Calculations on CaZn2 in Imma (at 1 GPa) with GGA-PBEsol yield a computed band gap of 0.00 eV.
With GGA-PBE, we obtain for ordered Mg0.5Hg0.5F2 in Cmmm (+0.8% biaxial strain in the (100) plane) a lowest optical phonon at the zone centre (negative if imaginary) of 37.88 cm⁻¹ and a mean electronic relative permittivity of 2.650.
Calculations on PtPdSi2 in Pmn2_1 (+1% uniaxial strain along [010]) with GGA-PBE yield a lattice constant a of 3.546 Å, a lattice constant b of 5.690 Å, a lattice constant c of 6.054 Å, a density of 9.725 g/cm³, a mean distance to the nearest neighbour of 2.452 Å and a shortest distance from Si to its first shell of neighbours of 2.442 Å.
Calculations on In2S3 in R-3c with HSE yield a computed smallest direct gap of 1.455 eV. Experiment gives In2S3 (β, I41/amd) a smallest direct gap of 2.03 eV (300 K, optical).
Calculations on Li7TaO6 in R3 with LAK (remark: doubtful: it includes the strain energy of another functional's geometry) yield a formation energy of -2.43 eV/atom.
With PET-OMat-S (machine-learned potential), we obtain for Hf2NCl in P-6m2 a shear modulus (Hill average) of 77.19 GPa, a Young's modulus (Hill average) of 192.0 GPa, an elastic constant C11 of 310.3 GPa, an elastic constant C12 of 89.15 GPa, an elastic constant C13 of 47.53 GPa and an elastic constant C33 of 182.9 GPa.
With bond-order (force field), we obtain for Cd3SeTe2 in C2 (remark: doubtful: it relaxed to a cell whose proportions differ from the given one's by over 8%) a volume of 28.3 Å³/atom.
Calculations on ordered Ge0.9Si0.1 in R3m with GGA-PBE (remark: without LO-TO splitting) yield a highest zone-center phonon frequency of 375 cm-1.
Calculations on Rb2BaV4O12 in P4/mmm with PBE+U yield a lattice constant a of 8.200 Å and a lattice constant c of 5.726 Å.
With PET-MAD-S 1.6 (machine-learned potential), we obtain for TiSiO4 in Imm2 (at 7.5 GPa) a volume of 16.2 Å³/atom.
With B3LYP, we obtain for TiSi2O6 in C2 a computed band gap of 6.39 eV.
Calculations on ScN in Fm-3m (on the lattice of TiN) with GGA-PBE yield a density of states within about 0.2 eV of the Fermi level of 0.041 states/eV per atom.
With GGA-PBE, we obtain for HfTa3C4 in Pmmm a formation energy of -0.76 eV/atom.
Calculations on Ta2O5 in C2/m with PBE+U yield a volume of 14.1 Å³/atom. As measured, Ta2O5 (Pmmm) has a volume of 12.73 Å³/atom (diffraction).
Calculations on MnCoPd3Ni3 in P-4m2 with GGA-PBE yield a density of states within about 0.2 eV of the Fermi level of 1.073 states/eV per atom, a spin polarisation near the Fermi level of -64.24 % and a largest spin moment on one atom of 3.526 μB.
Calculations on HfGeO4 in P-4m2 with r²SCAN yield a mean electron effective mass of 0.29 m_e.